Formula & Symmetry & Case & experimental value & Theory & Remark & Calculated bandgap [eV] \\
\hline
β-bismuth(I) iodide & - & initial space group C2/m, form 1 & band gap 0.09 eV (ARPES) & HSE06@PBE & - & 0.99 \\
SnSe2 & - & sheet & - & GGA-PBEsol & - & 0.00 \\
zinc thioindate & - & sheet, strained -2.4% along both in-plane axes & - & revPBE & - & 0.00 \\
orthorhombic Ga$_3$PAs$_2$ & Imm2 & - & - & HSE & - & 1.86 \\
VPBr & - & sheet, +2% biaxial strain in its plane & - & HSE & doubtful: a missing or small moment may come from starting with too little spin, or none & 0.00 \\
tetragonal BaSrPCl & P4/mmm & - & - & r²SCAN & - & 0.00 \\
monoclinic SnSSe & C2/m & under uniaxial strain of -1% in the [010] direction & SnSSe (alloy, P-3m1): band gap 1.59 eV (nanostructure, diffuse reflectance) & r²SCAN & - & 0.96 \\
tetragonal Ti$_2$Ga$_2$SnGe & P4mm & - & - & GGA-PBEsol & - & 0.00 \\
orthorhombic BaSi$_6$N$_8$ & Imm2 & +1% biaxial (100) strain at constant perpendicular cell length & - & HSE06@PBE & - & 4.55 \\
cubic Y2O3 & Ia-3 & -1.5% biaxial strain in the (001) plane & unstrained Y2O3 (Ia-3): band gap 5.6 eV (approximate value) & BLYP & doubtful: the k-points may have missed a band edge, or a crossing of bands & 4.32 \\
La2CrFeO6 & R-3 & - & - & PBEsol+U & doubtful & 0.00 \\
Hf4Ti3N7 & C2/m & +2% uniaxial strain along [010], other dimensions held & - & DFT-LDA & - & 0.00 \\
Fe5Si3 & P63/mcm & +2% biaxial strain in the (0001) plane, other dimensions held & unstrained Fe5Si3 (P63/mcm): band gap 0 eV (metallic, no gap) & RPBE & - & 0.00 \\
trigonal Ge$_2$ScGaS$_5$ & P3m1 & - & - & PBE0 & - & 1.08 \\
InGa3Al2N6 & P3m1 & +2% biaxial strain in the (11-20) plane & - & HSE06@PBE & - & 1.91 \\
ScYGaN3 & P3m1 & on the lattice of ScInGaN3 & - & HSE & - & 1.72 \\